Simulation summary

- GaVC2 (No. 160): MACE-MPA-0 (machine-learned potential) G_VRH 59.88 GPa, E_Hill 160.0 GPa, elastic constant C11 271.4 GPa, elastic constant C12 126.1 GPa, elastic constant C13 98.51 GPa, elastic constant C33 278.2 GPa
- In2YAlN4 (No. 6): PET-OMat-S (machine-learned potential) G_VRH 51.22 GPa, E_Hill 135.3 GPa
- ordered Hg0.5Cd0.5S0.5Te0.5 (No. 156): MACE-MPA-0 (machine-learned potential) G_VRH 12.90 GPa, E_Hill 34.79 GPa, elastic constant C11 56.99 GPa, elastic constant C12 32.29 GPa, elastic constant C13 25.42 GPa, elastic constant C33 63.86 GPa
- BaPbZr2O6 (No. 65): MACE-MPA-0 (machine-learned potential) G_VRH 78.13 GPa, E_Hill 199.3 GPa, ΔE (vs. Amm2 phase) 9.12 meV per atom, Poisson's ratio from the Hill-averaged bulk and shear moduli 0.276, polycrystalline longitudinal elastic wave velocity vl 6.061 km/s, transverse sound velocity vt of the polycrystalline aggregate 3.374 km/s
- ordered Sc0.25Ga0.25Al0.5N (No. 111): PET-OMAD-S (machine-learned potential) G_VRH 75.32 GPa, E_Hill 197.7 GPa, elastic constant C11 239.5 GPa, elastic constant C12 140.1 GPa, elastic constant C13 144.7 GPa, elastic constant C33 243.4 GPa
- YGa2N3 (No. 71): DFT-PBEsol G_VRH 79.73 GPa, E_Hill 209.8 GPa, Poisson's ratio from the Hill-averaged bulk and shear moduli 0.316, polycrystalline longitudinal elastic wave velocity vl 6.655 km/s, transverse sound velocity vt of the polycrystalline aggregate 3.454 km/s
- ordered InSb0.25P0.75 (No. 215), on the lattice of In4SbAs3: DFT (LDA) G_VRH 27.91 GPa, E_Hill 68.97 GPa, elastic constant C11 69.64 GPa, elastic constant C12 30.34 GPa, elastic constant C44 35.32 GPa, Poisson's ratio from the Hill-averaged bulk and shear moduli 0.235
- SrCdSnH2 (No. 156): DFT-r2SCAN G_VRH 26.21 GPa, E_Hill 64.26 GPa, elastic constant C11 92.24 GPa, elastic constant C12 35.67 GPa, elastic constant C13 18.35 GPa, elastic constant C33 47.86 GPa
- Pb3SiSe (No. 156): PET-OMat-S (machine-learned potential) G_VRH 9.48 GPa, E_Hill 25.40 GPa, elastic constant C11 48.43 GPa, elastic constant C12 25.36 GPa, elastic constant C13 16.65 GPa, elastic constant C33 31.59 GPa
- ordered Zn0.5Hg0.5S (No. 115): Stillinger-Weber (force field) G_VRH 21.81 GPa, E_Hill 59.82 GPa, elastic constant C11 124.0 GPa, elastic constant C12 52.24 GPa, elastic constant C13 61.60 GPa, elastic constant C33 99.50 GPa
- Cd4HgS5 (P3m1): Stillinger-Weber (force field) G_VRH 37.64 GPa, E_Hill 94.04 GPa, elastic constant C11 115.0 GPa, elastic constant C12 37.91 GPa, elastic constant C13 34.14 GPa, elastic constant C33 120.0 GPa
- zincblende MgSe: MACE-MPA-0+D3(BJ) (machine-learned potential) G_VRH 17.67 GPa, E_Hill 47.68 GPa, elastic constant C11 65.64 GPa, elastic constant C12 46.08 GPa, elastic constant C44 26.25 GPa, Poisson's ratio from the Hill-averaged bulk and shear moduli 0.349
- ordered Sc0.5In0.5N (No. 166): PET-OMat-S (machine-learned potential) G_VRH 94.38 GPa, E_Hill 240.3 GPa, elastic constant C11 342.0 GPa, elastic constant C12 107.1 GPa, elastic constant C13 92.45 GPa, elastic constant C33 320.2 GPa
- LiBaCl3 (No. 221): PBE+D4 G_VRH 22.32 GPa, E_Hill 55.67 GPa, elastic constant C11 67.89 GPa, elastic constant C12 21.08 GPa, elastic constant C44 21.62 GPa
- Mn2CoPt (No. 123): SevenNet-l3i5 (machine-learned potential) G_VRH 65.59 GPa, E_Hill 175.2 GPa, elastic constant C11 242.7 GPa, elastic constant C12 144.5 GPa, elastic constant C13 159.5 GPa, elastic constant C33 194.2 GPa
- Al3P2As (No. 9): PET-MAD-S 1.6 (machine-learned potential) G_VRH 44.98 GPa, E_Hill 112.5 GPa, highest Γ-point phonon frequency of the simulation cell 427.9 cm^-1, ΔE relative to the Imm2 configuration -0.404 meV per atom
- Pt6Ge2Si (No. 174): PET-OMat-S (machine-learned potential) G_VRH 21.85 GPa, E_Hill 62.99 GPa, elastic constant C11 204.8 GPa, elastic constant C12 191.5 GPa, elastic constant C13 156.0 GPa, elastic constant C33 200.9 GPa
- ZrCrCu6 (No. 25): MACE-MPA-0 (machine-learned potential) G_VRH 41.18 GPa, E_Hill 111.8 GPa
- ε-GaTe: rev-vdW-DF2 G_VRH 15.41 GPa, E_Hill 38.29 GPa, elastic constant C11 67.88 GPa, elastic constant C12 20.16 GPa, elastic constant C13 9.99 GPa
- Ga2AsBi (No. 156): MACE-MPA-0 (machine-learned potential) G_VRH 16.75 GPa, E_Hill 44.40 GPa, elastic constant C11 63.05 GPa, elastic constant C12 32.42 GPa, elastic constant C13 28.14 GPa, elastic constant C33 78.61 GPa
- MoO3 (No. 221): DFT-PBEsol G_VRH 116.5 GPa, E_Hill 298.0 GPa, elastic constant C11 575.5 GPa, elastic constant C12 48.86 GPa, elastic constant C44 62.66 GPa, Poisson's ratio from the Hill-averaged bulk and shear moduli 0.279
- VGeSi (No. 43): MACE-MPA-0 (machine-learned potential) G_VRH 114.2 GPa, E_Hill 279.9 GPa, Poisson's ratio from the Hill-averaged bulk and shear moduli 0.226, polycrystalline longitudinal elastic wave velocity vl 7.208 km/s, transverse sound velocity vt of the polycrystalline aggregate 4.289 km/s, Debye characteristic temperature from elastic data 593.3 K
- ZnZrO3 (No. 161): SevenNet-0 (machine-learned potential) G_VRH 60.52 GPa, E_Hill 161.7 GPa, Poisson's ratio from the Hill-averaged bulk and shear moduli 0.336, polycrystalline longitudinal elastic wave velocity vl 6.620 km/s, transverse sound velocity vt of the polycrystalline aggregate 3.288 km/s, Debye characteristic temperature from elastic data 478.0 K
- Au (No. 225): PET-OMat-S (machine-learned potential) G_VRH 2.77 GPa, E_Hill 8.24 GPa, elastic constant C11 132.8 GPa, elastic constant C12 130.8 GPa, elastic constant C44 5.35 GPa, Poisson's ratio from the Hill-averaged bulk and shear moduli 0.490 [measured: shear modulus 28.2 GPa (polycrystal), Young's modulus 78.5 GPa (fcc), C11 190 GPa, C12 157 GPa (single crystal, 298 K, adiabatic), C44 42 GPa (cubic, single crystal, 296.5 K), Poisson's ratio 0.44 (fcc)]
- ordered Cd0.8Hg0.2Se (No. 160): PET-OMat-S (machine-learned potential) G_VRH 14.95 GPa, E_Hill 40.27 GPa, elastic constant C11 68.56 GPa, elastic constant C12 33.62 GPa, elastic constant C13 29.26 GPa, elastic constant C33 72.31 GPa
- Ag6InSi (P4/mmm): PET-OMAD-S (machine-learned potential) G_VRH 21.06 GPa, E_Hill 59.18 GPa, elastic constant C11 119.0 GPa, elastic constant C12 95.58 GPa, elastic constant C13 96.44 GPa, elastic constant C33 120.8 GPa
- KCaF3 fluoroperovskite (No. 221): DFT-r2SCAN G_VRH 28.09 GPa, E_Hill 72.08 GPa, elastic constant C11 128.8 GPa, elastic constant C12 18.70 GPa, elastic constant C44 17.26 GPa
- Mg3CdHg4O8 (Pm): MACE-MPA-0 (machine-learned potential) G_VRH 20.18 GPa, E_Hill 54.88 GPa
- YAl3N4 (Pm-3m): DFT-r2SCAN G_VRH 171.9 GPa, E_Hill 408.6 GPa, elastic constant C11 387.0 GPa, elastic constant C12 134.8 GPa, elastic constant C44 211.5 GPa
- zinc-blende CdTe (F-43m): bond-order (force field) G_VRH 15.75 GPa, E_Hill 41.38 GPa, elastic constant C11 51.97 GPa, elastic constant C12 29.48 GPa, elastic constant C44 19.74 GPa, Poisson's ratio from the Hill-averaged bulk and shear moduli 0.314 [measured: shear modulus 14.2 GPa, Young's modulus 37.3 GPa, C11 53.5 GPa (cubic), C12 36.5 GPa (zinc blende), C44 19.9 GPa (cubic, single crystal), Poisson's ratio 0.41 (zincblende)]
- MnFe3 (No. 221): PET-OMat-S (machine-learned potential) G_VRH 68.92 GPa, E_Hill 142.4 GPa, elastic constant C11 82.68 GPa, elastic constant C12 34.91 GPa, elastic constant C44 135.2 GPa, Poisson's ratio from the Hill-averaged bulk and shear moduli 0.033
- CsCl-type RuSi (Pm-3m): DFT-PBEsol G_VRH 119.3 GPa, E_Hill 313.4 GPa, elastic constant C11 540.3 GPa, elastic constant C12 149.0 GPa, elastic constant C44 84.71 GPa, Poisson's ratio from the Hill-averaged bulk and shear moduli 0.313